* K4MnGa3O8(OH)4 [P-4]: HSE calculated bandgap 1.88 eV
* MgFe₂C₄O₁₂ [P1̄]: r²SCAN+U calculated bandgap 2.22 eV
* TcFeO₃ [Cc]: r²SCAN+U calculated bandgap 0.95 eV
* Al₂PbO₄ [Ama2]: HSE calculated bandgap 5.27 eV
* epsilon-GaSe: DD-r²SCANH with spin-orbit coupling calculated bandgap 2.18 eV; vs measured: band gap 2.1 eV (layered bulk, photoluminescence)
* InNaS₂ [R3̄m]: HSE calculated bandgap 2.83 eV; vs measured: band gap 2.3 eV
* CuCoVTiCa [P3̄m1]: r²SCAN calculated bandgap 0.00 eV
* Mn₄MoTa [P6₃mc]: r²SCAN calculated bandgap 0.00 eV
* MgAl2SbAsSe4 [P3m1]: HSE calculated bandgap 0.12 eV
* K₃SiTe₃ [C2/m]: HSE calculated bandgap 2.60 eV
* LaCo2Al [Pmmn]: r²SCAN calculated bandgap 0.00 eV
* Ba3Sc4O9 [P63/m]: HSE calculated bandgap 4.96 eV
* TiTl₂O₅ [Pnma]: an optimally tuned hybrid with spin-orbit coupling calculated bandgap 1.99 eV
* MnZnCuCaSe₄ [I4̄]: r²SCAN calculated bandgap 0.00 eV
* Cd₂Hg [I4/mmm]: r²SCAN calculated bandgap 0.00 eV
* PH₄Br [P4/nmm]: HSE calculated bandgap 5.31 eV
* FeLi₃N₂ [Ia3̄]: HSE calculated bandgap 3.33 eV
* ZrNiMgO₄ [P4₁22]: r²SCAN+U calculated bandgap 4.13 eV
* Cu₁₁O₁₆As₂ [P1̄]: r²SCANh calculated bandgap 1.33 eV
* ScOBr [P4/nmm]: HSE calculated bandgap 4.89 eV
* Ni₃Co₃Mo [Imm2]: r²SCAN calculated bandgap 0.00 eV
* CaMgO2 [P4/mmm]: r²SCAN calculated bandgap 1.59 eV
* Ge₂TcO₆ [P2₁/c]: HSE calculated bandgap 2.92 eV
* Ni₃Pt₂Cm₄Hf₅Ge₄As₂F₁₀ [R3m]: HSE calculated bandgap 0.30 eV
* ZrBaSe₃ [Pnma]: r²SCANh calculated bandgap 1.48 eV
* Ir₂BaO₅ [P1̄]: r²SCANh calculated bandgap 1.08 eV
* o-LiBH₄: r²SCANh calculated bandgap 8.34 eV
* Au₂MnZr [Fm3̄m]: r²SCAN calculated bandgap 0.00 eV
* CaSiO3 [I4/mcm]: HSE calculated bandgap 5.98 eV
* Cu₄I₃Br [Pm]: HSE calculated bandgap 2.77 eV
* SnZnN₂ [Pmc2₁]: HSE calculated bandgap 1.30 eV
* Mn₈V₇Si [R3̄m]: r²SCAN calculated bandgap 0.00 eV